Simulation summary

According to PBEsol, rhombohedral Al1 La2 Lu1 O6 (space group R-3, #148) has a bulk modulus B of 165 GPa.
According to r²SCAN+D3(BJ)-ATM, monoclinic Ca1 Cd1 O6 Sr1 Te1 (space group Cm, #8) (remark: doubtful: it includes the strain energy of another functional's geometry) has a formation energy of -2.2 eV/atom.
At the WC level, orthorhombic Mg2 Se1 Te1 (space group Pmc21, #26) (remark: doubtful: it includes the strain energy of another functional's geometry) shows a ΔE_mix vs. P63mc MgTe and P63mc MgSe of 10.03 meV per atom.
At the HSE06+D3(BJ) level, Bi3S3O2 (space group I4/mmm) (+2.4% biaxial strain in the (001) plane, other dimensions held) shows a calculated band gap Eg of 0.8 eV.
At the Stillinger-Weber (force field) level, trigonal S2 Se1 Te3 Zn6 (space group P3m1, #156) shows a min. optical phonon freq. at Γ (imag. as negative) of 35.76 cm⁻¹.
According to HSE06, tetragonal Ge1 Li2 Ra1 Se4 (space group I-42m, #121) (-0.8% biaxial strain in the (001) plane) has a calculated min. direct gap of 2.415 eV, an energy relative to the unstrained structure of 0.672 meV per atom and a mean in-plane stress (negative in compression) of -0.504 GPa.
At the r²SCAN+D3(BJ) level, tetragonal Ca1 Hf1 O8 V2 (space group I-4m2, #119) shows a formation energy of -3.1 eV/atom.
At the MACE-MPA-0 (machine-learned potential) level, triclinic P4 Pb4 Ru1 (space group P1, #1) shows a bulk modulus B of 48 GPa.
According to PBEsol, tetragonal I4 K2 Se1 (space group I4/mmm, #139) (+1.12% shear strain between [001] and [110]) has an εs of 9.
According to MACE-MPA-0 (machine-learned potential), γ-caesium lead iodide (+1% biaxial strain in the (001) plane) (remark: without LO-TO splitting) has a top zone-centre optical mode of 123 cm⁻¹.
According to HSE06, rhombohedral Cl6 K1 Rb2 Sc1 (space group R-3, #148) has a calculated band gap Eg of 5.8 eV.
At the HSE06 level, monoclinic Br2 Rb1 (space group C2/m, #12) shows a mean atomic volume of 44 Å³/atom.
According to HSE06, monoclinic S2 Se1 Te2 Zn5 (space group Cm, #8) (-2% biaxial strain in the (001) plane) has a min. optical phonon freq. at Γ (imag. as negative) of 50.22 cm⁻¹.
According to PBEsol, tetragonal Ag2 Au2 La1 (space group I4/mmm, #139) has a mean atomic volume of 21 Å³/atom.
According to PBEsol, trigonal Al2 Ga1 N1 P2 (space group P3m1, #156) (-1% biaxial strain in the (0001) plane) has a mean atomic volume of 17 Å³/atom.
At the r2SCAN level, monoclinic Br2 Cl4 Cs2 Hf1 (space group C2/m, #12) (+2% biaxial strain in the (100) plane) shows a min. optical phonon freq. at Γ (imag. as negative) of 32.00 cm⁻¹, an orientationally averaged electronic relative permittivity εr,∞ of 2.887 and a n∞ (orientational average) of 1.699.
At the HSE06 level, tetragonal In3 Te2 W1 (space group I4/mmm, #139) shows a mean atomic volume of 29 Å³/atom.
According to GW (G0W0 from r²SCAN), rhombohedral Al1 N5 Sc2 Y2 (space group R3m, #160) (+2% uniaxial strain along [1-100]) has a calculated band gap Eg of 0.9 eV.
According to PET-OMAD-S (machine-learned potential), trigonal C2 Ge3 Sn1 (space group P3m1, #156) (+1.6% biaxial strain in the (0001) plane, other dimensions held) has an energy relative to the unstrained structure of 6.098 meV per atom and a mean in-plane stress (negative in compression) of 3.533 GPa.
At the PBEsol level, cubic N1 Zr4 (space group Pm-3m, #221) shows a mean atomic volume of 18 Å³/atom.
According to PET-OMat-S (machine-learned potential), monoclinic S5 Te1 Zn6 (space group Cm, #8) (remark: without LO-TO splitting) has a top zone-centre optical mode of 319 cm⁻¹.
According to HSE06, tetragonal Ba2 Cd1 O6 W1 (space group I4/m, #87) (at 6 GPa) has a min. optical phonon freq. at Γ (imag. as negative) of 46.40 cm⁻¹.
According to r²SCAN-L, cubic Cu2 Ge1 (space group Fm-3m, #225) has a formation energy of 0.2 eV/atom.
At the HSE06 level, monoclinic Al3 Ga1 P3 Sb1 (space group Cm, #8) shows a formation energy of -0.5 eV/atom.
According to MACE-MPA-0 (machine-learned potential), tetragonal Ba1 Ca2 O1 P2 Sr1 (space group I4mm, #107) (-0.5% uniaxial strain along [001]) has a mean atomic volume of 25 Å³/atom.
According to r2SCAN, tetragonal As2 Cr3 O2 Sr2 (space group I-4m2, #119) (at 4 GPa) (remark: without LO-TO splitting) has a top zone-centre optical mode of 484 cm⁻¹.
According to PBEsol, rhombohedral Mo4 Nb2 Ru1 (space group R3m, #160) has an electronic density of states near the Fermi level (within about 0.2 eV) of 0.752 states/eV per atom, a Hill shear modulus of 108.0 GPa, a VRH-averaged elastic modulus E of 284.2 GPa, an elastic modulus C11 of 396.7 GPa, an elastic modulus C12 of 179.2 GPa and an elastic modulus C13 of 197.9 GPa.
According to MACE-MPA-0 (machine-learned potential), cubic B1 Ba2 O6 Ru1 (space group Fm-3m, #225) (remark: not the ground state) has a min. optical phonon freq. at Γ (imag. as negative) of -710.0 cm⁻¹.
At the PET-MAD-S 1.6 (machine-learned potential) level, tetragonal Ag1 Au1 Pt1 Zn1 (space group P4mm, #99) shows a bulk modulus B of 125 GPa.
At the LDA+U level, tetragonal titanium(IV) sulfide (space group P42/mnm, #136) shows a mean atomic volume of 19 Å³/atom. Experimentally, TiS2 (C2/m) has a volume of 39.12 Å³/atom (diffraction).
According to PBEsol, SnSi4Ge2C (space group Pm) (+2% biaxial strain in the (001) plane) (remark: without LO-TO splitting) has a top zone-centre optical mode of 736 cm⁻¹.
According to PBEsol, Sn5SSe3Te (space group R3m) (remark: without LO-TO splitting) has a top zone-centre optical mode of 199 cm⁻¹.